First-principles data

ordered Sn0.125Ge0.5625Si0.3125 (space group Cm) by r²SCAN → DOS within ~0.4 eV of E_F 0.067 states/eV per atom
In2Ga5Sb7 (space group Cm), As replacing Sb (site 3 of 7), 1 out of 21 by LDA (remark: doubtful: it includes the strain energy of another functional's geometry) → substitution energy E_sub -0.4 eV
FeNi4, (100) film, about 7 Å thick ({211} on the underlying cubic axes) by PBEsol → lattice parameter a 2.453 Å, b 6.035 Å, avg. NN distance r_NN 2.398 Å, thickness d from the bottommost to the topmost atom 6.165 Å
HfTi2AlN (space group Cmcm) by PBEsol → bulk modulus B 153 GPa
In8Se, (100) thin film, approximately 11 Å thick, with Al on the outermost In sites by PBEsol (remark: doubtful) → DOS within ~0.2 eV of E_F 0.373 states/eV per atom
Hf3Si2 (space group P4/mbm), Mg replacing Hf (4-fold site), 1 out of 24 by PBEsol → DOS within ~0.4 eV of E_F 0.624 states/eV per atom
Na2ScCrSe4 (space group P2/m), S replacing Se (next to 1 Cr, 3 Na and 2 Sc), 1 out of 16 by r²SCAN → total magnetization of the cell 12 Bohr magnetons, max. atomic spin moment m_s 3.083 Bohr magnetons
CuFeSb (space group R3m) by PBEsol → DOS within ~0.4 eV of E_F 0.638 states/eV per atom, spin polarization near the Fermi level -15.46 %, max. atomic spin moment m_s 2.577 Bohr magnetons; vs observed: CuFeSb (P4/nmm): ordered moment 1.5 μB (for Fe, neutron powder diffraction)